Simulation summary

- MgCd₂Zn₂Se₅ (space group Imm2), on the lattice of MgCd2Zn2S5: HISS theoretical minimum direct band gap 3.005 eV
- Sc2AlN3 (space group I4/mmm), +2% biaxial strain in the (001) plane: TM theoretical minimum direct band gap 0.477 eV
- SnBi₂Te₄ (space group R3̄m): r²SCAN+rVV10 theoretical minimum direct band gap 0.701 eV
- SnWMoS6 (space group Cm): DD-PBE0 theoretical minimum direct band gap 0.784 eV
- Al2IClBr4 (space group P1): r²SCANh+SOC theoretical minimum direct band gap 4.297 eV
- Cd₃Zn₃S₂Se₄ (space group P3m1): DFT (r2SCAN) theoretical minimum direct band gap 1.282 eV
- germanium monoselenide (space group P3m1): M06-SX theoretical minimum direct band gap 1.667 eV [measured: GeSe (orthorhombic layered, Pnma): smallest direct gap = 1.21 eV (300 K, photoreflectance)]
- Mg₂Hg₄Se₅S (space group Cm), +1.5% biaxial strain in the (100) plane: hybrid DFT (HSE06) theoretical minimum direct band gap 1.039 eV, strain energy per atom 2.876 meV atom⁻¹, mean in-plane stress σ_∥ (positive = tensile) 1.104 GPa
- AgAlSTe (space group I2₁2₁2₁): HISS theoretical minimum direct band gap 2.521 eV
- gahnite (zinc aluminate), -0.75% uniaxial strain along [111]: mBEEF theoretical minimum direct band gap 4.883 eV
- MgHg₃Te₄ (space group P3m1): hybrid DFT (HSE06) theoretical minimum direct band gap 0.462 eV
- SrMg3SnN4 (space group Cm): hybrid DFT (HSE06) theoretical minimum direct band gap 2.064 eV
- zinc-blende MgSe (space group F-43m): DFT-PBEsol theoretical minimum direct band gap 2.524 eV [measured: band gap = 4.0 eV (zincblende)]
- BaSr₂CaSe₄ (space group P2/m): DFT (LDA) theoretical minimum direct band gap 1.921 eV
- GaAl₄P₅ (space group I4̄), +1% biaxial strain in the (110) plane: hybrid DFT (HSE06) theoretical minimum direct band gap 2.680 eV
- BeZnS₂ (space group P4̄m2), -1.5% uniaxial strain along [001]: DD-r²SCANH theoretical minimum direct band gap 4.647 eV